{"compound": "Ruddlesden–Popper Ti2Sr3O7", "space_group": "#139", "method": "DFT-r2SCAN", "remark": "without LO-TO splitting", "highest-frequency Γ mode without LO–TO splitting [cm⁻¹]": 689}
{"compound": "AuSr2Te", "space_group": "#166", "method": "r²SCAN+rVV10", "V/N [A^3/atom]": 35}
{"compound": "AlHgCsSe3", "space_group": "#15", "method": "DFT-HSE06", "calculated lowest direct bandgap [eV]": 2.92}
{"compound": "TcSrO3", "space_group": "#221", "method": "DFT-r2SCAN", "formation energy per atom [eV per atom]": -2.4}
{"compound": "Rb3Y2ScSe3S3", "space_group": "C2/m", "method": "r²SCAN with the gap of HSE06, with independent particles", "k_film(193 nm)": 1.19, "film RI at 193 nm": 2.28}
{"compound": "CuNi3", "space_group": "#221", "method": "DFT-r2SCAN", "intermediate principal plasma energy normalized to the largest": 1, "total solar absorptance of a smooth, flat surface [%]": 28, "T_vis (daylight, 200 nm thick film) [%]": 0.00, "−ε′/ε″ (555 nm)": 0.67, "reflectivity at 555 nm [%]": 64, "555 nm reflectivity contrast between light polarizations [points]": 0}
{"compound": "Al4IrCaAs2", "space_group": "#166", "method": "DFT-r2SCAN", "formation energy per atom [eV per atom]": -0.9}
{"compound": "V2Ni2MgO8", "space_group": "#64", "method": "DFT-r2SCAN", "bulk modulus B0 [GPa]": 137}
{"compound": "HfScTe3", "space_group": "#44", "method": "r²SCAN, from the Fermi surface", "average unscreened plasma frequency [eV]": 3.26}
{"compound": "K2LiCoH6", "space_group": "Fm-3m", "method": "r²SCAN+rVV10", "bulk modulus B0 [GPa]": 36}
{"compound": "antifluorite Rh2P", "system": "spin-orbit: if heavy", "method": "DFT-r2SCAN", "ρph(300 K) along the best-conducting direction (r2SCAN, SOC-corrected where applicable) [micro-ohm cm]": 3.92, "maximum-to-minimum directional resistivity ratio from r2SCAN with any spin-orbit coupling correction": 1.00, "phonon contribution to the resistivity at 77 K from Ziman's formula with the r2SCAN functional and any spin-orbit coupling (SOC) correction [micro-ohm cm]": 0.51, "phonon-limited TCR at 300 K (r2SCAN, including any SOC correction) [% per K]": 0.383, "Drude momentum relaxation time of electrons at 300 K in r2SCAN, with any spin-orbit coupling correction included [fs]": 26.6, "unscreened free-carrier plasma energy (r2SCAN meta-GGA, any SOC correction included) [eV]": 6.85}
{"compound": "Al7Ba3Si16(211) slab", "space_group": "#218", "method": "DFT-r2SCAN", "surface energy per unit area [J m-2]": 0.9}
{"compound": "Ti3PbO7", "space_group": "#11", "system": "wavelength: 193", "method": "HSE06 with independent particles", "optical absorption coefficient at 193 nm (HSE06 bands) [per μm]": 94.49, "HSE06 high-frequency dielectric constant in the independent-particle approximation": 5.03, "Abbe number νd calculated with HSE06 bands": 22.3}
{"compound": "V2AlC MAX phase", "space_group": "P63/mmc", "method": "DFT-r2SCAN", "formation energy per atom [eV per atom]": -0.6, "measured": "formation enthalpy -188 kJ/mol (give or take 0.037, at 298 K, from a reaction's equilibrium temperature)"}
{"compound": "Nb3LaO6", "space_group": "#182", "method": "DFT-HSE06", "calculated lowest direct bandgap [eV]": 2.31}
{"compound": "Ti2MgBi2PbO9", "space_group": "#158", "method": "r²SCAN with the gap of HSE06, with independent particles", "max. principal RI (λ = 450 nm)": 2.58}
{"compound": "Cu2AgPSe4", "space_group": "#121", "system": "temperature: 600, carriers: holes, doping: 19", "method": "DFT-r2SCAN", "longitudinal modulus used as AMSET input [GPa]": 91}
{"compound": "FeLi4H6", "space_group": "#167", "method": "DFT-HSE06", "calculated lowest direct bandgap [eV]": 3.89}
{"compound": "huntite CaMg3C4O12(01-12) slab", "method": "DFT-r2SCAN", "surface energy per unit area [J m-2]": 0.8}
{"compound": "MgTiNi2Bi2", "space_group": "I-42d", "system": "(101) surface, no spin", "method": "DFT-r2SCAN", "surface energy per unit area [J m-2]": 1.2}
{"compound": "TiZrIn4Se10", "space_group": "#1", "method": "DFT-HSE06", "calculated energy band gap [eV]": 1.1}
{"compound": "rutile-type SiO2", "method": "DFT-HSE06", "formation energy per atom [eV per atom]": -2.8, "measured": "formation enthalpy -874.4 kJ/mol (stishovite, 298 K)"}
{"compound": "Mn2O3", "space_group": "#148", "method": "r²SCAN+U", "shear elastic modulus [GPa]": 72, "Young's modulus of elasticity [GPa]": 190}
{"compound": "BiTe", "space_group": "#166", "method": "r²SCAN+rVV10", "shear elastic modulus [GPa]": 10, "Young's modulus of elasticity [GPa]": 29}